## BiNaO3 in Fddd, without spin polarization
r2SCAN+rVV10 results
volume per atom: 14.6 Å³ per atom
measured: BiNaO3 (R-3): volume 14.31 Å³/atom (diffraction)

## As3Ca2Sr3 in P63/mcm, (10-10) slab
r2SCAN+rVV10 results
surface energy σ: 0.80 J/m^2

## Li7NbO6 in R3
DFT (r2SCAN) results
theoretical electronic band gap: 4.27 eV

## AuVO4 in C2/c
DFT (r2SCAN) results
incompressibility: 77 GPa

## N2SnTi3 in P63/mmc
DFT (r2SCAN) results
theoretical electronic band gap: 0.00 eV

## GeNi12Sn2Zn9 in P-3m1
DFT (r2SCAN) results
volume per atom: 12.3 Å³ per atom

## Al2BeCoTi2 in Cmcm, (010) slab
DFT (r2SCAN) results
electron work function: 3.79 eV

## Be3Ti in R-3m
r2SCAN+rVV10 results
shear modulus: 120 GPa
Young's modulus: 276 GPa